orthorhombic Sn2KCl5 (Fmmm, no. 69), cesium substitutional on potassium, substituted fraction x = 1/4 | B3LYP | computed max. energy gap near EF 4.342 eV | computed energy gap between occupied and unoccupied states 4.342 eV
proustite (silver thioarsenite) | HSE06@PBE | computed max. energy gap near EF 1.661 eV | computed energy gap between occupied and unoccupied states 1.661 eV [lab value: band gap 2.0 eV (approximate)]
LiNbO3-type lithium tantalate, neutral oxygen-site vacancy, 40-atom supercell | HSE03 | computed max. energy gap near EF 3.649 eV | computed energy gap between occupied and unoccupied states 1.103 eV [lab value: undoped LiTaO3 (R3c): band gap 4.7 eV]
orthorhombic ZnMg7O8 (Cmmm, no. 65), chlorine substitutional on oxygen (site 2 of 4), substituted fraction x = 1/16 | TPSS | computed max. energy gap near EF 3.537 eV | computed energy gap between occupied and unoccupied states 0.000 eV
chlorargyrite (silver chloride), iodine substitutional on chlorine, substituted fraction x = 1/16 | HSE06@PBE | computed max. energy gap near EF 2.142 eV | computed energy gap between occupied and unoccupied states 2.142 eV [lab value: undoped AgCl (Fm-3m): band gap 3.3 eV (approximate)]
PtS2, neutral S-on-Pt antisite in a sheet, 36-atom cell | HSE | computed max. energy gap near EF 1.599 eV | computed energy gap between occupied and unoccupied states 1.599 eV
tetragonal Zr3HfO8 (I-42m, no. 121), neutral copper interstitial, 24-atom supercell | DFT-LDA | computed max. energy gap near EF 2.395 eV | computed energy gap between occupied and unoccupied states 0.000 eV
InAlO3 (R32), neutral F interstitial, 40-atom cell | HSE06@PBE | computed max. energy gap near EF 3.102 eV | computed energy gap between occupied and unoccupied states 3.102 eV | total spin moment ms of the cell 1 μ_B | maximum local spin moment 0.424 μ_B
CsICl2 (R-3m) | GGA-PBEsol | computed max. energy gap near EF 1.968 eV | computed energy gap between occupied and unoccupied states 1.968 eV
monoclinic GeSiO4 (Pc, no. 7) | HSE06@PBE | computed max. energy gap near EF 6.635 eV | computed energy gap between occupied and unoccupied states 6.635 eV
zinc-blende aluminum nitride, germanium substitutional on aluminum, x_Ge = 6.25% | GGA-PBEsol | computed max. energy gap near EF 3.176 eV | computed energy gap between occupied and unoccupied states 0.000 eV [lab value: undoped AlN (zincblende, F-43m): band gap 5.34 eV]
tetragonal SnPb3S4 (P4/mmm, no. 123) | PBE0 | computed max. energy gap near EF 1.025 eV | computed energy gap between occupied and unoccupied states 1.025 eV
ZnSiN2 (P3m1), In substituting for Zn, 1 in 9 | GGA-PBE | computed max. energy gap near EF 0.468 eV | computed energy gap between occupied and unoccupied states 0.000 eV
orthorhombic Li2Se (lithium selenide) (Immm, no. 71), +0.5% biaxial strain in the (110) plane | r²SCAN | computed max. energy gap near EF 3.458 eV | computed energy gap between occupied and unoccupied states 3.458 eV
hexagonal ScInO3 (P63/mmc, no. 194), neutral scandium interstitial, 30-atom supercell | HSE | computed max. energy gap near EF 1.816 eV | computed energy gap between occupied and unoccupied states 0.000 eV
monoclinic AlGaO3 (C2/m, no. 12), neutral oxygen-site vacancy (next to 3 Al and 1 Ga), 30-atom supercell | DFT-LDA | computed max. energy gap near EF 2.615 eV | computed energy gap between occupied and unoccupied states 2.615 eV [lab value: AlGaO3 (alloy, R-3c): band gap 6.45 eV (film, XPS energy-loss onset)]